DFT results

Calculations on TaSiCSn in Cm (at 0.5 GPa) with revPBE yield a density of states within about 0.4 eV of the Fermi level of 0.353 states/eV per atom.

Measurements on MnZn3 (α) find an ordered moment of 2.5 μB (for Mn, neutron diffraction). Calculations on L12 MnZn₃ (opposite spins on successive (001) layers) with PBEsol yield a density of states within about 0.4 eV of the Fermi level of 0.429 states/eV per atom and a largest spin moment on one atom of 2.932 μB.

With PBEsol, we obtain for InCuO in P2/c, no. 13 (ε_[100] = +4.5%, uniaxial) a density of states within about 0.4 eV of the Fermi level of 0.246 states/eV per atom and an energy relative to the unstrained cell of 2.419 meV/atom.

With vdW-DF-cx, we obtain for T2-V₅B₂Si (under uniaxial strain of +3% in the [110] direction, other dimensions fixed) a density of states within about 0.4 eV of the Fermi level of 0.494 states/eV per atom.

With LDA, we obtain for Ti₄PtPd₃Si₈ in Pm, no. 6 (sheared by +3.6% between the [010] and [001] axes) a density of states within about 0.4 eV of the Fermi level of 0.490 states/eV per atom.

With SCAN, we obtain for AuSn2 in Pbca a density of states within about 0.4 eV of the Fermi level of 0.355 states/eV per atom.

Calculations on δ-MoN in P63mc with PBE yield a density of states within about 0.4 eV of the Fermi level of 0.407 states/eV per atom.

With r2SCAN, we obtain for CuAu-type NiPt (nonmagnetic calculation) a density of states within about 0.4 eV of the Fermi level of 1.600 states/eV per atom.

With WC, we obtain for Hf₇CN₆ in R3̄m, no. 166 a density of states within about 0.4 eV of the Fermi level of 0.286 states/eV per atom.

Calculations on Cu₂SSe in P3m1, no. 156 (under an applied pressure of 5 GPa) with PBE yield a density of states within about 0.4 eV of the Fermi level of 0.318 states/eV per atom.

With PBE, we obtain for WSe₃ in P6/mmm, no. 191 a density of states within about 0.4 eV of the Fermi level of 0.753 states/eV per atom, a shear modulus (Hill average) of 29.35 GPa, a Young's modulus (Hill average) of 75.16 GPa, an elastic constant C11 of 117.6 GPa, an elastic constant C12 of 29.78 GPa and an elastic constant C13 of 16.75 GPa.

In experiments on unstrained Cu4O3 (I41/amd), the ordered moment is 0.46 μB (single crystal, for Cu, single-crystal neutron diffraction). Calculations on Cu₄O₃ in I4₁/amd, no. 141 (-4.5% (001) biaxial strain, out-of-plane dimension fixed) with WC yield a density of states within about 0.4 eV of the Fermi level of 0.445 states/eV per atom, a spin polarisation near the Fermi level of 5.17 % and a largest spin moment on one atom of 0.188 μB.

Calculations on Ru₂IrNiSi₈ in P2/m, no. 10 with PBEsol yield a density of states within about 0.4 eV of the Fermi level of 0.422 states/eV per atom.

Calculations on Nb3ZrO8 in Pmm2 with PBEsol (remark: doubtful) yield a density of states within about 0.4 eV of the Fermi level of 0.743 states/eV per atom.

With PBEsol, we obtain for Fe₂GaSi in P6̄m2, no. 187 a density of states within about 0.4 eV of the Fermi level of 0.541 states/eV per atom, a spin polarisation near the Fermi level of -41.79 % and a largest spin moment on one atom of 1.534 μB.

With LDA, we obtain for Mo₃VS₂Te₆ in Pmm2, no. 25 (-1.5% (010) biaxial strain) (remark: doubtful) a density of states within about 0.4 eV of the Fermi level of 0.331 states/eV per atom.

With PBE, we obtain for TaNb3V2N6 in P3m1 (+0.75% biaxial strain in the (0001) plane) a density of states within about 0.4 eV of the Fermi level of 0.190 states/eV per atom, an energy relative to the unstrained cell of 2.448 meV/atom and a mean in-plane stress, positive in tension of 5.255 GPa.

With LDA, we obtain for VNbSe4 in P21/c a density of states within about 0.4 eV of the Fermi level of 0.693 states/eV per atom, a spin polarisation near the Fermi level of 31.80 % and a largest spin moment on one atom of 1.412 μB.

Calculations on Cd₆S₃Se₂Te in P2/m, no. 10 with PBEsol yield a density of states within about 0.4 eV of the Fermi level of 0.119 states/eV per atom.

With LDA (VWN), we obtain for YOs3AlSi in P63/mmc a density of states within about 0.4 eV of the Fermi level of 0.946 states/eV per atom.

Calculations on CuCo₂ in P6̄m2, no. 187 with r2SCAN yield a density of states within about 0.4 eV of the Fermi level of 0.673 states/eV per atom, a spin polarisation near the Fermi level of -58.86 % and a largest spin moment on one atom of 1.862 μB.

Calculations on NiAs-type NiTe in P63/mmc with WC yield a density of states within about 0.4 eV of the Fermi level of 0.626 states/eV per atom.

With PBE, we obtain for CdCuAl₄O₈ in F4̄3m, no. 216 (remark: doubtful) a density of states within about 0.4 eV of the Fermi level of 0.241 states/eV per atom and a spin polarisation near the Fermi level of -77.93 %.

Calculations on Ta₂VNb₃C₆ in C2/m, no. 12 with PBEsol yield a density of states within about 0.4 eV of the Fermi level of 0.385 states/eV per atom.

Calculations on ZrTi₂NbSi₈ in Pm, no. 6 (ε_[100] = +2%, uniaxial) with r2SCAN yield a density of states within about 0.4 eV of the Fermi level of 0.335 states/eV per atom, an energy relative to the unstrained cell of 3.945 meV/atom and a uniaxial stress, positive in tension of 4.119 GPa.

With RPBE, we obtain for Al₅InN₄As₂ in Cm, no. 8 (ε_[001] = +2.4%, uniaxial) a density of states within about 0.4 eV of the Fermi level of 0.038 states/eV per atom.

With PBEsol, we obtain for TaNbMo₂C₂ in P3m1, no. 156 (ordered P3m1 structure with 30% unlike-atom pairs) a density of states within about 0.4 eV of the Fermi level of 0.379 states/eV per atom.

With r2SCAN, we obtain for HfW2N3 in P2/m a density of states within about 0.4 eV of the Fermi level of 0.495 states/eV per atom.

With PBEsol, we obtain for TaNbC2 in Pmm2 a density of states within about 0.4 eV of the Fermi level of 0.743 states/eV per atom and an energy relative to the P-6m2 order of 0.039 meV/atom.

With LDA, we obtain for ZrHf₅N₆ in C2/m, no. 12 a density of states within about 0.4 eV of the Fermi level of 0.294 states/eV per atom.

Calculations on Ruddlesden–Popper Sr₂FeO₃F with PBE (remark: doubtful) yield a density of states within about 0.4 eV of the Fermi level of 0.273 states/eV per atom and a spin polarisation near the Fermi level of -62.00 %.

Calculations on WTaS3Se in P3m1 with LDA yield a density of states within about 0.4 eV of the Fermi level of 0.350 states/eV per atom.